Computed values

Within SevenNet-l3i5 (machine-learned potential), AlTa3C [Pm-3m] is found to have a vL (polycrystal) of 5.257 km/s, a vt (polycrystal) of 2.433 km/s and a ΘD (elastic) of 327.3 K.
Experiment gives Pd (Fm-3m) a density of 11.97 g/cm³ (fcc) and a = 3.891 Å. Within GGA-PBEsol, fcc palladium is found to have a crystallographic density Dx of 12.15 g/cm³, an average nearest-neighbor distance ⟨dNN⟩ of 2.740 Å, a lattice parameter a of 3.875 Å and a mean distance d_avg of the 12 nearest atoms from the Pd site of 2.740 Å.
Within HSE06@PBE, AlBAs2 [P-4m2] (under uniaxial strain of -0.5% in the [100] direction) is found to have a theoretical bandgap energy of 1.25 eV.
Within GGA-PBEsol, platinous sulfide (PtS) [P4_2/mmc] (-1.5% biaxial strain parallel to (001)) is found to have a min. optical phonon freq. at Γ (imag. as negative) of 106.9 cm^-1.
Within GGA-PBEsol, AlB2-type titanium diboride [P6/mmm] is found to have a near-Fermi-level density of states (DOS, window half-width ≈ 0.2 eV) of 0.126 states/eV per atom, a (ρλ)_avg over directions of 23.45 10⁻¹⁶ Ω m² and a basal-plane ρλ of 21.43 10⁻¹⁶ Ω m².
Experiment gives Tc (hcp, P63/mmc) a shear modulus of 123 GPa (polycrystal, 298 K), a Young's modulus of 322 GPa (polycrystal, 298 K) and a Poisson's ratio of 0.31. fcc technetium was studied in PET-OMAD-S (machine-learned potential), where its G_Hill equals 98.42 GPa, its Young's modulus E in the Hill approximation equals 262.9 GPa, its C11 equals 349.1 GPa, its C12 equals 225.0 GPa, its C44 equals 134.1 GPa and its Hill-averaged Poisson ratio equals 0.336.
Within GGA-PBEsol, β-trilithium nitride [P6_3/mmc] (under uniaxial strain of -3% in the [1-100] direction) is found to have a G_Hill of 50.76 GPa, a Young's modulus E in the Hill approximation of 123.7 GPa, an energy relative to the unstrained structure of 3.180 meV atom⁻¹, a σ (uniaxial, tension positive) of -4.262 GPa and a Hill-averaged Poisson ratio of 0.218.
Experimentally, unstrained Mg (hcp, P63/mmc) has a highest zone-centre phonon of 7.23 THz (290 K, Γ3+ mode, from force-constant fit to measured phonon data). hcp elemental magnesium [P6_3/mmc] ((10-10) plane strained biaxially by +4.5%, remaining dimensions unchanged) was studied in GGA-PBEsol (remark: doubtful; without LO-TO splitting), where its highest-frequency Γ mode without LO–TO splitting equals 208 cm^-1.
Measurements on unstrained TiN (Fm-3m) find a plasma energy of 7 eV. Within r²SCAN, rock-salt TiN [Fm-3m] (+1.6% uniaxial strain along [111]) is found to have a near-Fermi-level density of states (DOS, window half-width ≈ 0.2 eV) of 0.412 states/eV per atom, a mean magnitude of the group velocity on the Fermi surface of 7.203 10⁵ m/s, an unscreened plasma energy averaged over polarisation directions of 7.786 eV, an in-plane Drude plasma frequency of 7.860 eV, a Drude plasma energy ħω_p along the c axis of 7.636 eV and a (ρλ)_avg over directions of 6.038 10⁻¹⁶ Ω m².
ordered Ga0.5Al0.5Sb [P-4m2] (+1.5% biaxial strain parallel to (001)) was studied in r²SCAN, where its theoretical smallest direct gap equals 0.708 eV.
GaSc2N3 [Immm] was studied in vdW-DF-cx, where its conduction-band effective mass equals 0.37 m₀.
As measured, unstrained MgLa (Pm-3m) has a band gap of 0 eV (a metal, no gap). Within LDA, B2 MgLa [Pm-3m] (-2% uniaxial strain along [001]) is found to have a theoretical bandgap energy of 0.00 eV.
InAl2N3 [P-3m1] was studied in GGA-PBEsol, where its zero-frequency electronic refractive index (directional average) equals 2.566.
Measurements on Si (Fd-3m) at ambient pressure find a smallest direct gap of 3.4 eV (300 K). hexagonal diamond elemental silicon (under an applied pressure of 2 GPa) was studied in GGA-PBE, where its theoretical smallest direct gap equals 1.054 eV.
Within GGA-PBEsol, InNi2Sc [Fm-3m] is found to have a near-Fermi-level density of states (DOS, window half-width ≈ 0.2 eV) of 0.604 states/eV per atom, a mean magnitude of the group velocity on the Fermi surface of 4.942 10⁵ m/s, a G_Hill of 58.50 GPa, a Young's modulus E in the Hill approximation of 153.4 GPa, a C11 of 184.1 GPa and a C12 of 110.5 GPa.
zinc-blende BeSe [F-43m] was studied in PET-OMAD-S (machine-learned potential), where its vL (polycrystal) equals 5.773 km/s, its vt (polycrystal) equals 3.443 km/s and its ΘD (elastic) equals 442.2 K.
Within PBE+D3, tetragonal lithium indate ((001) plane strained biaxially by +2%, remaining dimensions unchanged) is found to have a conduction-band effective mass of 0.28 m₀.
Experimentally, GaP (F-43m) has a bulk modulus of 88.7 GPa. Within GGA-PBEsol, zinc-blende gallium monophosphide [F-43m] is found to have a bulk elastic modulus of 85 GPa.
Ti2CIn MAX phase was studied in r²SCAN, where its mean atomic volume equals 15.0 A^3/atom.
Na2Te [Fm-3m] was studied in PW91, where its conduction-band effective mass equals 0.21 m₀.
B3P2N [Imm2] was studied in GGA-PBEsol (remark: doubtful), where its one-third of the trace of the high-frequency dielectric tensor equals 8.696 and its zero-frequency electronic refractive index (directional average) equals 2.949.
TiGa2 [I4/mmm] was studied in r²SCAN, where its crystallographic density Dx equals 6.489 g/cm³, its average nearest-neighbor distance ⟨dNN⟩ equals 2.758 Å, its lattice parameter a equals 2.991 Å, its unit-cell edge length c equals 10.72 Å and its mean distance d_avg of the 12 nearest atoms from the Ga site equals 2.846 Å.
Within GGA-PBEsol, AgK3Cl4 [Pm-3m] is found to have a formation energy from the elements of -1.53 eV/atom.
In experiments on unstrained ZnTe (F-43m), the volume is 28.22 Å³/atom (diffraction). ZnTe [F-43m] (-0.8% biaxial strain in the (001) plane) was studied in GGA-PBEsol, where its mean atomic volume equals 27.7 A^3/atom.